[PET-OMat-S (machine-learned potential)] chalcopyrite ZGP: volume = 20.5 Å³/atom; vs experiment: volume = 20.05 Å³/atom (diffraction)
[Tersoff (force field)] ordered Si0.5Ge0.5 (#164): volume = 21.3 Å³/atom
[MACE-MPA-0 (machine-learned potential)] tetragonal tungsten monoboride, +0.8% (001) biaxial strain: volume = 10.6 Å³/atom; vs experiment: unstrained WB (I41/amd): volume = 10.27 Å³/atom (diffraction)
[DFT (r2SCAN)] gallium(III) arsenide (#166): volume = 23.1 Å³/atom; vs experiment: GaAs (F-43m): volume = 22.59 Å³/atom (diffraction)
[CHGNet 0.3.0 (machine-learned potential)] K3Cl2Br (#164), +1% (0001) biaxial strain: volume = 29.5 Å³/atom
[DFT (r2SCAN)] HfNb7N8 (#65): volume = 10.9 Å³/atom
[PET-OMAD-S (machine-learned potential)] IrAl5Cu (#187): volume = 14.9 Å³/atom
[DFT-PBE] Ni2CuSn (#216), under 8 GPa: volume = 12.9 Å³/atom; vs experiment: Ni2CuSn (Fm-3m) at ambient pressure: volume = 13.05 Å³/atom (diffraction)